Computed values

A neutral silicon vacancy defect (Vac$_\text{Si}$) in ordered LiGaSi$_{0.5}$Ge$_{0.5}$ in P$\bar{4}$m2 (calculated in a cell of 24 atoms) was studied in r2SCAN meta-GGA, where its average outward relaxation of the first-neighbor shell around the defect equals 0.122 angstrom and its maximum change in position of a host atom equals 2.116 angstrom. Within PET-OMat-S (machine-learned potential), herzenbergite (tin(II) sulfide) is found to have an average volume per atom of 25.7 Å^3/atom. When it is measured, the volume is 24.54 Å³/atom (diffraction). The (110) surface of KMnFeAs2 in Cmme (7.3 Å film) was studied in DFT (PBEsol), where its average DOS within approximately ±0.2 eV of the Fermi level equals 0.715 states/eV per atom, its electron spin polarization in an energy window around E$_F$ equals -52.00 % and its highest spin magnetic moment among all atomic sites equals 2.708 μ_B. The (101) facet of khatyrkite (Al$_2$Cu) (film 9.4 angstroms in thickness) was studied in DFT (PBEsol), where its average DOS within approximately ±0.2 eV of the Fermi level equals 0.385 states/eV per atom. Within DFT (PBE), the ordered Cd$_{0.5}$Hg$_{0.5}$S (100) surface in Pmn2$_1$ (film 6.3 angstroms in thickness) is found to have an ionization potential of 5.92 eV. the B11 TiAg (100) surface (film 5.7 angstroms in thickness) was studied in DFT (PBEsol), where its mean nearest-neighbour distance equals 2.722 angstrom, its slab thickness d between the centres of the outermost atoms equals 4.266 angstrom and its min. internuclear distance equals 2.637 angstrom. Within DFT (PBE), the (001) facet of YTaO$_4$ (yttrium tantalate) in P2$_1$ (film 5.4 angstroms in thickness) is found to have a specific surface energy of 1.66 J/m². the ordered Zr$_{0.5}$Ti$_{0.5}$Si$_2$ (010) surface in Amm2 (film 5.4 angstroms in thickness) was studied in DFT-LDA, where its specific surface energy equals 2.33 J/m². The (100) surface of SnGeO4 in P-421m (6.9 Å film) was studied in r2SCAN meta-GGA (remark: doubtful: it includes the strain energy of another functional's geometry), where its specific surface energy equals 1.31 J/m². ordered Mg$_{0.875}$Zn$_{0.125}$ in P$\bar{6}$m2 was studied in DFT (PBE), where its isotropic shear modulus μ (Hill approximation) equals 17.41 GPa, its E$_{VRH}$ equals 45.33 GPa, its ΔH$_{mix}$ from the P63/mmc end members Mg and Zn equals -5.012 meV per atom, its Poisson's ratio ν$_H$ in the Hill approximation equals 0.301, its polycrystalline longitudinal sound velocity equals 5.210 km s⁻¹ and its polycrystalline transverse sound velocity equals 2.778 km s⁻¹. MgZnSiO$_4$ in I2$_1$2$_1$2$_1$ was studied in MACE-MPA-0+D3(BJ) (machine-learned potential), where its isotropic shear modulus μ (Hill approximation) equals 38.18 GPa, its E$_{VRH}$ equals 102.1 GPa, its max. Γ phonon freq. (computed cell) equals 884.9 cm^-1, its Poisson's ratio ν$_H$ in the Hill approximation equals 0.337, its polycrystalline longitudinal sound velocity equals 6.430 km s⁻¹ and its polycrystalline transverse sound velocity equals 3.190 km s⁻¹. the PbSnTe$_2$ (11$\bar{2}$0) surface in R$\bar{3}$m (film 6.8 angstroms in thickness) was studied in WC (remark: doubtful: it includes the strain energy of another functional's geometry), where its specific surface energy equals 0.56 J/m². Within DFT (PBEsol), a ruthenium dopant on an iridium site (Ru$_\text{Ir}$) in Cr$_3$Ir in Pm$\bar{3}$n (12.5% Ru substitution) is found to have an average DOS within approximately ±0.4 eV of the Fermi level of 1.353 states/eV per atom. A nitrogen dopant on a carbon site (N$_\text{C}$) (next to 3 Si and 1 Ta) in TaSiC$_2$ in P3m1 (1/18 substitution) was studied in MACE-MPA-0 (machine-learned potential), where its ΔE$_{sub}$ equals -1.07 eV. Within rSCAN, a nitrogen dopant on an oxygen site (N$_\text{O}$) (site 3 of 3) in ordered Hf$_{0.4}$Zr$_{0.6}$O$_2$ in I4/mmm (10% N substitution) (remark: doubtful) is found to have a net μ$_{spin}$ per cell of 1 μ_B. Within DFT (PBEsol), the (11-20) surface of RuIr in R-3m (4.1 Å film) is found to have an average DOS within approximately ±0.2 eV of the Fermi level of 1.187 states/eV per atom.